First-principles data

At the r²SCAN+U+rVV10 level, Magnéli phase V5O9 shows a maximum magnetic moment on an individual atom of 1.40 μ_B, a magnetization of 0.58 T, an abs(P(E_F)) of 100 % and an energy change from FM to the most stable non-FM ordering of 11 meV per magnetic atom.
According to r²SCAN, Fe5Co6Si (Immm) has a maximum magnetic moment on an individual atom of 3.14 μ_B, a magnetization of 2.18 T, an abs(P(E_F)) of 5 % and an energy change from FM to the most stable non-FM ordering of 157 meV per magnetic atom.
According to r²SCAN, YZrCo7 (R-3m) has a maximum magnetic moment on an individual atom of 1.86 μ_B, a magnetization of 0.95 T, an abs(P(E_F)) of 64 % and an energy change from FM to the most stable non-FM ordering of 64 meV per magnetic atom.
According to r²SCAN+rVV10, KFeC6O6N3·4H2O (P2/c, #13) has a maximum magnetic moment on an individual atom of 3.68 μ_B, a magnetization of 0.00 T and an energy change from FM to the most stable non-FM ordering of -5 meV per magnetic atom.
According to r²SCAN, Ba4Sc3O10 (I4/mmm) (remark: the magnetic order is undecided) has a maximum magnetic moment on an individual atom of 0.34 μ_B, a magnetization of 0.13 T, an abs(P(E_F)) of 100 % and an energy change from FM to the most stable non-FM ordering of 4 meV per magnetic atom.
According to r²SCAN+U, MgFeV(P2O7)2 (P1, #1) has a maximum magnetic moment on an individual atom of 4.01 μ_B, a magnetization of 0.00 T and an energy change from FM to the most stable non-FM ordering of -1 meV per magnetic atom.
According to GGA-PBEsol, Ti3AuO (Pm-3m, #221) (remark: the magnetic order is undecided) has a maximum magnetic moment on an individual atom of 0.18 μ_B, a magnetization of 0.15 T, an abs(P(E_F)) of 8 % and an energy change from FM to the most stable non-FM ordering of 2 meV per magnetic atom.
According to r²SCAN, CoRh2Se4 (C2/m, #12) has a maximum magnetic moment on an individual atom of 2.19 μ_B, a magnetization of 0.00 T, an abs(P(E_F)) of 0.00 % and an energy change from FM to the most stable non-FM ordering of -84 meV per magnetic atom.
At the r²SCAN level, Y6SbO12 (R-3, #148) shows a maximum magnetic moment on an individual atom of 0.16 μ_B, a magnetization of 0.05 T, an abs(P(E_F)) of 100 % and an energy change from FM to the most stable non-FM ordering of 14 meV per magnetic atom.
At the r²SCAN level, CaNd5In3 (P-62m) (remark: 4f moments left out) shows a maximum magnetic moment on an individual atom of 0.31 μ_B, a magnetization of 0.08 T, an abs(P(E_F)) of 30 % and an energy change from FM to the most stable non-FM ordering of 5 meV per magnetic atom.
At the r²SCAN level, Fe5Co (Cmmm, #65) shows a maximum magnetic moment on an individual atom of 2.89 μ_B, a magnetization of 2.54 T, an abs(P(E_F)) of 52 % and an energy change from FM to the most stable non-FM ordering of 122 meV per magnetic atom.
At the r²SCAN level, ZrFeCo (Imma) shows a maximum magnetic moment on an individual atom of 2.56 μ_B, a magnetization of 0.75 T, an abs(P(E_F)) of 13 % and an energy change from FM to the most stable non-FM ordering of 36 meV per magnetic atom.
According to r²SCAN, Ti2Sn (P-62m) (remark: the magnetic order is undecided) has a maximum magnetic moment on an individual atom of 0.32 μ_B, a magnetization of 0.00 T, an abs(P(E_F)) of 0.00 % and an energy change from FM to the most stable non-FM ordering of -1 meV per magnetic atom.
At the r²SCAN+U level, Sr2CrO4 (Immm) shows a maximum magnetic moment on an individual atom of 1.65 μ_B, a magnetization of 0.00 T and an energy change from FM to the most stable non-FM ordering of -59 meV per magnetic atom.
At the r²SCAN level, Ca6MnO8 (Fm-3m, #225) shows a maximum magnetic moment on an individual atom of 2.63 μ_B, a magnetization of 0.00 T and an energy change from FM to the most stable non-FM ordering of -1 meV per magnetic atom.
According to r²SCAN, CrPd23Sb12Te12 (R3, #146) has a maximum magnetic moment on an individual atom of 3.47 μ_B, a magnetization of 0.04 T, an abs(P(E_F)) of 5 % and an energy change from FM to the most stable non-FM ordering of 11 meV per magnetic atom.
Measurements on Yb2Sn2O7 (Fd-3m) find an ordered moment of 1.1 μB (for Yb, at 0.052 K, by neutron diffraction, on a powder). At the r²SCAN level, Yb2Sn2O7 (ytterbium stannate) (Fd-3m, #227) (remark: the magnetic order is undecided) shows a maximum magnetic moment on an individual atom of 0.90 μ_B, a magnetization of 0.17 T and an energy change from FM to the most stable non-FM ordering of 0.0 meV per magnetic atom.
According to r²SCAN+U, Zn4Cr3Mo(P2O7)4 (P1) (remark: the magnetic order is undecided) has a maximum magnetic moment on an individual atom of 3.12 μ_B, a magnetization of 0.19 T and an energy change from FM to the most stable non-FM ordering of -1 meV per magnetic atom.
At the r²SCAN+U level, MnZrO3 (R3c) shows a maximum magnetic moment on an individual atom of 4.17 μ_B, a magnetization of 0.00 T and an energy change from FM to the most stable non-FM ordering of -28 meV per magnetic atom.
According to r²SCAN, ScCrTeO6 (P-31c, #163) has a maximum magnetic moment on an individual atom of 2.38 μ_B, a magnetization of 0.00 T and an energy change from FM to the most stable non-FM ordering of -9 meV per magnetic atom.
According to HSE, La2GdO3 (P-3m1, #164) (remark: the magnetic order is undecided) has a maximum magnetic moment on an individual atom of 6.93 μ_B, a magnetization of 0.00 T and an energy change from FM to the most stable non-FM ordering of -5 meV per magnetic atom.
At the HSE level, Al15TiW8O48 (P312) (remark: the magnetic order is undecided) shows a maximum magnetic moment on an individual atom of 0.60 μ_B and a magnetization of 0.02 T.
As measured, MnTiO3 (R3c) has an ordered moment of 3.9 μB (for Mn, at 2 K, by neutron diffraction). According to r²SCAN+U+rVV10, manganese(II) titanate-II has a maximum magnetic moment on an individual atom of 4.14 μ_B, a magnetization of 0.00 T and an energy change from FM to the most stable non-FM ordering of -22 meV per magnetic atom.
At the r²SCAN level, Cu24Ti4OsMo3Se32 (I-42m, #121) (remark: the magnetic order is undecided) shows a maximum magnetic moment on an individual atom of 0.72 μ_B, a magnetization of 0.00 T, an abs(P(E_F)) of 0.00 % and an energy change from FM to the most stable non-FM ordering of -2 meV per magnetic atom.
According to r²SCAN+U, La15YCu16O48 (Cm, #8) has a maximum magnetic moment on an individual atom of 0.80 μ_B and a magnetization of 0.00 T.
According to HSE, ZnMnGeO4 (Pnma, #62) has a maximum magnetic moment on an individual atom of 4.24 μ_B, a magnetization of 0.00 T and an energy change from FM to the most stable non-FM ordering of -16 meV per magnetic atom.
According to r²SCAN, Ti2CrPd (P4/mmm, #123) has a maximum magnetic moment on an individual atom of 1.22 μ_B, a magnetization of 0.06 T, an abs(P(E_F)) of 46 % and an energy change from FM to the most stable non-FM ordering of 9 meV per magnetic atom.
According to r²SCAN+U, Mg24CdZn4Ni3O32 (I4/mmm, #139) (remark: the magnetic order is undecided) has a maximum magnetic moment on an individual atom of 1.65 μ_B, a magnetization of 0.04 T and an energy change from FM to the most stable non-FM ordering of -65 meV per magnetic atom.
According to r²SCAN, FeSiB (C2/m, #12) has a maximum magnetic moment on an individual atom of 1.08 μ_B, a magnetization of 0.00 T, an abs(P(E_F)) of 0.00 % and an energy change from FM to the most stable non-FM ordering of -43 meV per magnetic atom.
At the r²SCAN level, Sr8Y3Cu8Nb4SiO32 (P1) shows a maximum magnetic moment on an individual atom of 0.43 μ_B, a magnetization of 0.00 T and an abs(P(E_F)) of 50 %.
At the r²SCAN level, MnFe3Al4 (P4/mmm, #123) shows a maximum magnetic moment on an individual atom of 2.98 μ_B, a magnetization of 0.06 T, an abs(P(E_F)) of 14 % and an energy change from FM to the most stable non-FM ordering of -78 meV per magnetic atom.
According to r²SCAN, CaLa2CoO6 (R-3, #148) (remark: the magnetic order is undecided) has a maximum magnetic moment on an individual atom of 0.87 μ_B, a magnetization of 0.09 T and an energy change from FM to the most stable non-FM ordering of 0.0 meV per magnetic atom.